Calculated properties

Q: What does PBEsol give for germania (P21/c) (remark: without LO-TO splitting)?
A: The highest phonon wavenumber at q = 0 (without LO–TO splitting) is 954 cm-1.
In experiments on GeO2 (rutile-type, P42/mnm), the highest zone-centre phonon is 873 cm⁻¹ (300 K, micro-Raman spectroscopy).

Task: estimate the MACE-MPA-0 (machine-learned potential) result for CoPd4Al5 (P4/mmm) (remark: without LO-TO splitting).
Answer: highest phonon wavenumber at q = 0 (without LO–TO splitting) 333 cm-1

Q: What does HSE06 give for Au3Ni3Mn2 (Pmmm) (remark: doubtful; without LO-TO splitting)?
A: The highest phonon wavenumber at q = 0 (without LO–TO splitting) is 218 cm-1.

Q: What does SevenNet-l3i5 (machine-learned potential) give for ZrWMn4 (F-43m) (remark: without LO-TO splitting)?
A: The highest phonon wavenumber at q = 0 (without LO–TO splitting) is 295 cm-1.

Q: What does rVV10 give for Ga2Fe2O5 (P-3m1) (remark: without LO-TO splitting)?
A: The highest phonon wavenumber at q = 0 (without LO–TO splitting) is 619 cm-1.

Task: estimate the PBEsol result for GaHgTiMg (Pmmm) (remark: without LO-TO splitting).
Answer: highest phonon wavenumber at q = 0 (without LO–TO splitting) 296 cm-1

Task: estimate the LDA result for Sn2Rh3Ca (P6/mmm) (remark: without LO-TO splitting).
Answer: highest phonon wavenumber at q = 0 (without LO–TO splitting) 273 cm-1

Q: What does PET-MAD-S 1.6 (machine-learned potential) give for Ga2AgS3Cl (Cm) (remark: without LO-TO splitting)?
A: The highest phonon wavenumber at q = 0 (without LO–TO splitting) is 367 cm-1.

Q: What does PET-OMat-S (machine-learned potential) give for VNb4 (I4/m) (remark: without LO-TO splitting)?
A: The highest phonon wavenumber at q = 0 (without LO–TO splitting) is 201 cm-1.

Task: estimate the SevenNet-l3i5 (machine-learned potential) result for GaAg2ZnLa4 (R-3m) (remark: without LO-TO splitting).
Answer: highest phonon wavenumber at q = 0 (without LO–TO splitting) 97 cm-1

Task: estimate the rev-vdW-DF2 result for Sn2N2BrI (Pmm2) (remark: doubtful; without LO-TO splitting).
Answer: highest phonon wavenumber at q = 0 (without LO–TO splitting) 713 cm-1

Q: What does PET-OMAD-S (machine-learned potential) give for Pb3Si6C (Imm2) (remark: without LO-TO splitting)?
A: The highest phonon wavenumber at q = 0 (without LO–TO splitting) is 457 cm-1.

Q: What does MACE-MPA-0 (machine-learned potential) give for In4AuCoSr2 (Amm2) (remark: without LO-TO splitting)?
A: The highest phonon wavenumber at q = 0 (without LO–TO splitting) is 141 cm-1.

Q: What does PET-MAD-S 1.6 (machine-learned potential) give for Li2IrMg (P4/mmm) (remark: without LO-TO splitting)?
A: The highest phonon wavenumber at q = 0 (without LO–TO splitting) is 481 cm-1.

Task: estimate the PBEsol result for Ni2PdTiGe2 (P4mm) (remark: without LO-TO splitting).
Answer: highest phonon wavenumber at q = 0 (without LO–TO splitting) 294 cm-1

Task: estimate the r2SCAN+D3(BJ) result for carbon dioxide (P42/mnm) (at 3 GPa) (remark: without LO-TO splitting).
Answer: highest phonon wavenumber at q = 0 (without LO–TO splitting) 2377 cm-1
When CO2 (alpha-CO2 (cubic), Pa-3) is measured, the highest zone-centre phonon is 2344 cm⁻¹ (film, 65 K, infrared transmission spectroscopy).

Task: estimate the PET-OMat-S (machine-learned potential) result for Pb8S5Se3 (C2/m) (C2/m order with 46% unlike pairs) (remark: without LO-TO splitting).
Answer: highest phonon wavenumber at q = 0 (without LO–TO splitting) 206 cm-1

Q: What does PET-OMAD-S (machine-learned potential) give for CsGaSe3 (Cc) (remark: without LO-TO splitting)?
A: The highest phonon wavenumber at q = 0 (without LO–TO splitting) is 271 cm-1.

Task: estimate the PET-OMat-S (machine-learned potential) result for LiTmNiSn (F-43m) (remark: without LO-TO splitting).
Answer: highest phonon wavenumber at q = 0 (without LO–TO splitting) 367 cm-1

Task: estimate the SevenNet-l3i5 (machine-learned potential) result for Al3Ga2NP4 (R3m) (remark: without LO-TO splitting).
Answer: highest phonon wavenumber at q = 0 (without LO–TO splitting) 630 cm-1

Task: estimate the PET-MAD-S 1.6 (machine-learned potential) result for Sn2HgCdMg4Se8 (Pm) (remark: without LO-TO splitting).
Answer: highest phonon wavenumber at q = 0 (without LO–TO splitting) 314 cm-1

Task: estimate the PBEsol result for Ni2W (C2/m) (remark: without LO-TO splitting).
Answer: highest phonon wavenumber at q = 0 (without LO–TO splitting) 254 cm-1

Q: What does MACE-MPA-0 (machine-learned potential) give for ZrCuPO5 (C2/c) (remark: without LO-TO splitting)?
A: The highest phonon wavenumber at q = 0 (without LO–TO splitting) is 1031 cm-1.

Task: estimate the SevenNet-l3i5 (machine-learned potential) result for PbBa2GeO6 (P4/mmm) (remark: without LO-TO splitting).
Answer: highest phonon wavenumber at q = 0 (without LO–TO splitting) 608 cm-1